ZrSe2, nanosheet; HSE06 hybrid DFT; calculated Eg: 1.06 eV
Li2O in Pn-3m; HSE06 hybrid DFT; calculated Eg: 4.37 eV [measured: Li2O (Fm-3m): band gap = 8.0 eV]
HfGeO4 in P2_1/m, No. 11; DFT-LDA; calculated Eg: 3.29 eV
Ta2O5 in Cmmm, No. 65, +1.5% (001) biaxial strain; HSE06@PBE; calculated Eg: 3.92 eV [measured: unstrained Ta2O5 (Amm2): band gap = 4.0 eV (powder, diffuse reflectance)]
Sn2Au3Ni3 in Pm, No. 6, cell parameters taken from Ni3Cu3Sn2; DFT-LDA; calculated Eg: 0.00 eV
Zn4S3Se in Pm, +1.5% uniaxial strain along [001], other dimensions held; HSE06@PBE; calculated Eg: 2.82 eV
ordered Sc0.75Al0.25N in Cmmm, No. 65, +1.6% (001) biaxial strain; HSEsol; calculated Eg: 1.26 eV
AlIn2YO6 in R3, No. 146, under uniaxial strain of -0.8% in the [0001] direction; HSE06@PBE; calculated Eg: 3.89 eV
Ti2PbSrO6 in P4/mmm, No. 123; DFT (PBE); calculated Eg: 1.89 eV [measured: Pb0.5Sr0.5TiO3 (alloy): optical gap = 3.55 eV (film)]
ZnPbSe2, nanosheet; PBE0@PBE; calculated Eg: 2.51 eV
ordered Mg0.5Cd0.5PbO2 in I4mm, No. 107; r2SCAN+rVV10+SOC; calculated Eg: 0.57 eV
ordered Ga0.5Al0.5N in P3m1, No. 156; HSE06@PBE; calculated Eg: 4.22 eV